Simulation summary

Co5Ir (space group C2/m) | DFT-r2SCAN (remark: doubtful) | E_form 0.0 eV/atom
CdHgC4N4Se2S2 (space group C2) | DFT-PBEsol | E_form 0.3 eV/atom
tetragonal Sc2RuIn (space group P4/mmm, no. 123), under an applied pressure of 1.5 GPa | DFT-HSE06 | atomic volume 19 Å^3/atom; vs lab value: Sc2RuIn (P4/mmm) at ambient pressure: volume = 19.23 Å³/atom (293 K, diffraction)
cubic MgLu3N (space group Pm-3m, no. 221) | WC (remark: doubtful: it includes the strain energy of another functional's geometry) | E_form -0.8 eV/atom
trigonal KLi2LaP2 (space group P-3m1, no. 164) | LDA (VWN) | hole effective mass (harmonic mean over directions) 0.439 m_0
rhombohedral AuIn2Cu2Sb (space group R-3m, no. 166) | LDA (VWN) | density of states within about 0.2 eV of the Fermi energy 0.315 states/eV per atom
cubic In3Li (space group Pm-3m, no. 221) | DFT-PBEsol | electron MFP at 300 K 9.648 nm
trigonal Cd5ZnS4Se2 (space group P3m1, no. 156) | Stillinger-Weber (force field) | Hill shear modulus 37.08 GPa | VRH Young's modulus 93.38 GPa | elastic constant C11 117.2 GPa | elastic constant C12 40.09 GPa | elastic constant C13 36.41 GPa | elastic constant C33 121.0 GPa